Na$_2$MgSnS$_4$ (sodium magnesium tin sulfide) (P2/m, #10) / r²SCAN / volumetric mass density 3.25 g/cm³ / energy above the lowest-energy combination of other phases 3 meV per atom / cohesive energy 3.56 eV atom⁻¹
Ta$_2$NiTe$_3$ (tantalum nickel telluride) (P2$_1$/m, #11) / r2SCAN+rVV10 / formation enthalpy -0.24 eV atom⁻¹
full-Heusler Co$_2$FeAl / r²SCAN / volumetric mass density 7.36 g/cm³ / energy above the lowest-energy combination of other phases -8 meV per atom / cohesive energy 4.82 eV atom⁻¹ / density of states at the Fermi energy 0.23 per eV per atom
chalcopyrite-type ZnSiP$_2$, gap: HSE06, wavelength: 589, thickness: 500 / an independent-particle absorption spectrum (r2SCAN, shifted to HSE06's gap) / calculated optical absorption edge minus bandgap 0.85 eV / n(589 nm) 3.30 / birefringence Δn at 589 nm 0.024 [measured: refractive index = 3.31 (at 600 nm, in the basal plane, 300 K), size of the birefringence = 0.007 (at 2066 nm, 300 K)]
V$_7$O$_3$ (vanadium oxide) (C2/m, #12), no spin / r²SCAN / volumetric mass density 6.26 g/cm³ / cohesive energy 5.39 eV atom⁻¹ / density of states at the Fermi energy 0.555 per eV per atom
cubic RbBH$_4$ (F$\bar{4}$3m, #216) / r²SCAN / net spin moment 0.00 μ_B/atom
RbCr$_2$F$_6$ (rubidium chromium fluoride) (P4mm, #99) / r2SCAN+U / maximum atomic magnetic moment μ$_{max}$ 3.05 Bohr magnetons / J$_s$ 0.00 T / energetic preference for ferromagnetism over the lowest-lying alternative ordering -7 meV per magnetic atom
intermetallic Zr$_3$Cd (I4/mmm, #139) / GGA-PBEsol / formation enthalpy -0.11 eV atom⁻¹
YMn6Sn4Ge2 (P6/mmm) / r²SCAN / V/N 18.3 Å3/atom
NiMn$_2$GeO$_6$ (R3, #146) / r2SCAN+rVV10 / maximum atomic magnetic moment μ$_{max}$ 3.96 Bohr magnetons / J$_s$ 0.48 T / energetic preference for ferromagnetism over the lowest-lying alternative ordering -57 meV per magnetic atom
Al$_7$C$_3$N$_3$ (P6$_3$mc, #186) / r²SCAN / net spin moment 0.00 μ_B/atom
intermetallic Li$_2$MgPb (Fm$\bar{3}$m, #225) / r²SCAN / formation enthalpy -0.31 eV atom⁻¹
Ti2Fe5 (P6/mmm) / r²SCAN / formation enthalpy -0.10 eV atom⁻¹
TlNiF$_6$ (thallium nickel fluoride) (P$\bar{1}$, #2) / PBE+U / net spin moment 0.12 μ_B/atom
post-perovskite Mn$_2$O$_3$ / r2SCAN+U+rVV10 / net spin moment 0.00 μ_B/atom
CuAu$_3$S$_2$ (copper gold sulfide) (C2/c, #15) / r²SCAN / high-frequency dielectric constant ε$_∞$ (r2SCAN) 7.31
Ba$_3$Co(CN)$_3$ (P6$_3$/m, #176) / GGA-PBE / net spin moment 0.00 μ_B/atom
LiCdSb (F-43m) / r²SCAN / formation enthalpy -0.48 eV atom⁻¹
intermetallic CeGa$_2$ (P6/mmm, #191) / GGA-PBE / maximum atomic magnetic moment μ$_{max}$ 0.69 Bohr magnetons / J$_s$ 0.00 T / magnitude of the spin polarisation P at the Fermi energy 0.0 % / energetic preference for ferromagnetism over the lowest-lying alternative ordering -1 meV per magnetic atom [measured: saturation moment per atom = 0.4667 μB]
La$_2$CuFeO$_6$ (lanthanum copper iron oxide) (R$\bar{3}$, #148) / r2SCAN+U / V/N 12.0 Å3/atom
AgAl$_5$Se$_8$ (silver aluminum selenide) (P$\bar{4}$2m, #111) / r²SCAN / volumetric mass density 4.14 g/cm³ / energy above the lowest-energy combination of other phases 11 meV per atom / cohesive energy 3.85 eV atom⁻¹
intermetallic Li$_3$Pd (Pm$\bar{3}$n, #223) / r²SCAN / V/N 14.7 Å3/atom [measured: Li3Pd (Fm-3m): volume = 14.80 Å³/atom (diffraction)]
TlCu$_2$VO$_4$ (thallium copper vanadium oxide) (P$\bar{4}$2$_1$c, #114) / GGA-PBEsol / net spin moment 0.00 μ_B/atom
intermetallic CaMgAg$_2$ (Fm$\bar{3}$m, #225) / GGA-PBE / net spin moment 0.00 μ_B/atom